Calculated properties

Si2GeO6 (C222) / GGA-PBE / average volume per atom: 14.8 Å^3/atom
C14 HfFe2 (P63/mmc, #194), ε_[0001] = +0.75%, uniaxial / PET-OMat-S (machine-learned potential) / average volume per atom: 14.0 Å^3/atom
thallium silver iodide (TlAgI2) (P4/mmm, #123) / MACE-MPA-0 (machine-learned potential) / average volume per atom: 33.2 Å^3/atom; vs experiment: TlAgI2 (I4/mcm): volume 33.30 Å³/atom (diffraction)
MgAl2O4 (I4/mmm) / MACE-MPA-0 (machine-learned potential) / average volume per atom: 10.4 Å^3/atom; vs experiment: MgAl2O4 (Fd-3m): volume 9.42 Å³/atom (diffraction)
WMoGe2Si2 (Cm), -2% biaxial strain in the (001) plane / PET-OMat-S (machine-learned potential) / average volume per atom: 14.0 Å^3/atom
Sr-Ga compound SrGa3 (Pm-3m, #221) / MACE-MPA-0 (machine-learned potential) / average volume per atom: 23.5 Å^3/atom
half-Heusler NbCoSb / DFT-LDA / average volume per atom: 17.0 Å^3/atom
ordered In0.5Ga0.25Al0.25N (P21, #4) / GGA-PBEsol / average volume per atom: 13.0 Å^3/atom
tungsten zirconium silicide (W3ZrSi5) (Cm, #8) / r2SCAN meta-GGA / average volume per atom: 15.0 Å^3/atom
strontium lanthanum nickel oxide (Sr2LaNiO5) (Cmc21, #36) / PBE+U / average volume per atom: 16.8 Å^3/atom
Zr3Si3N8 (R3, #146), ε_[0001] = +1%, uniaxial / MACE-MPA-0+D3(BJ) (machine-learned potential) / average volume per atom: 11.6 Å^3/atom
ordered W0.5Mo0.5STe (P3m1, #156) / PBE+D3(BJ) / average volume per atom: 20.5 Å^3/atom
barium scandium tantalum oxide (Ba2ScTaO6) (P4/mmm, #123) / DFT-LDA / average volume per atom: 13.5 Å^3/atom
Y4As2Te3 (P-6m2, #187) / DFT-LDA / average volume per atom: 29.5 Å^3/atom
ordered K1.5Li0.5CrO4 (P-3m1, #164) / GGA-PBEsol / average volume per atom: 14.6 Å^3/atom
Bi2S2Te (I41md, #109) / DFT-LDA / average volume per atom: 29.7 Å^3/atom